Computed values

monoclinic Hf2Ti2CN3 (space group Cm), +1.6% isotropic strain within the (001) plane
functional: DFT-r2SCAN
density of states within about 0.2 eV of the Fermi energy: 0.356 states/eV per atom
energy relative to the unstrained structure: 9.402 meV per atom
mean in-plane stress (negative in compression): 8.665 GPa

trigonal PtPdSi (space group P3m1)
functional: MACE-MPA-0 (machine-learned potential)
elastic tensor component C44: 79.06 GPa

monoclinic CuSbCl4 (space group C2/m)
functional: PBE+D3(BJ)
conduction-band effective mass: 0.70 m₀

Zn4GeBr4 (space group P-43m)
functional: PBE0
theoretical minimum vertical band gap: 1.775 eV

2H-WS2 (space group P63/mmc)
functional: optB88-vdW
bulk modulus: 60 GPa
lab value: bulk modulus 61 GPa

KPt2S3 (space group R-3m)
functional: DFT-r2SCAN
atomic volume: 23.2 Å3/atom
lab value: volume 22.63 Å³/atom (diffraction)

BC8 Si, -1% isotropic strain within the (001) plane
functional: DFT-PBE
energy relative to the unstrained structure: 2.113 meV per atom
mean in-plane stress (negative in compression): -1.755 GPa

trigonal ZrNbN2 (space group P-3m1)
functional: LAK
remark: doubtful: it includes the strain energy of another functional's geometry
formation energy from the elements: -1.34 eV/atom